Computed values

## Sn₅Mg₂Se₃Te₄ (space group #44)
r2SCAN meta-GGA results
remark: doubtful: it includes the strain energy of another functional's geometry
heat of formation: -0.51 eV/atom

## SrMg₄Ge₃ (space group #123)
SevenNet-0 (machine-learned potential) results
K0: 47 GPa

## PdTe₂Br₆ (space group #2)
r2SCAN+D3(BJ) results
hole eff. mass (directional harmonic avg.): 1.570 m_0

## PtNi₂Ga (space group #119), P = 2.5 GPa
DFT (PBEsol) results
near-Fermi-level density of states (DOS, window half-width ≈ 0.2 eV): 1.241 states/eV per atom
Fermi velocity averaged over the Fermi surface: 2.189 10⁵ m/s

## GeI₃ (space group #148)
rev-vdW-DF2 results
me*: 0.94 m_0

## R-Nb₂O₅ (space group #12)
DFT-LDA results
volume: 14.0 Å^3/atom
measured: volume 14.64 Å³/atom (diffraction)

## Li₃MgRu₄Zn₄ (space group #8)
SevenNet-l3i5 (machine-learned potential) results
heat of formation: 0.01 eV/atom

## FeAl₆Ge₂ (space group #189)
r2SCAN meta-GGA results
near-Fermi-level density of states (DOS, window half-width ≈ 0.2 eV): 0.287 states/eV per atom
modulus of rigidity (Hill average): 47.27 GPa
E_Hill: 120.8 GPa
C11: 171.3 GPa
C12: 75.41 GPa
C13: 45.30 GPa

## WTeO6 (space group P6/mmm), +2.4% biaxial strain in the (11-20) plane
PET-OMat-S (machine-learned potential) results
ΔE vs. the undeformed cell: 20.10 meV per atom
mean biaxial stress (tension positive): 8.312 GPa

## Mg2Ta2O7 (space group C2/m), -1.5% uniaxial strain along [100]
DFT (PBEsol) results
volume: 13.5 Å^3/atom

## L21 MnCo₂Sn, (111) biaxial strain, ε = +1%
DFT (PBEsol) results
volume: 13.0 Å^3/atom
measured: unstrained MnCo2Sn (Fm-3m): volume 13.57 Å³/atom (diffraction)

## CO₂ (space group #166)
r2SCAN+D3(BJ) results
theoretical minimum direct band gap: 8.182 eV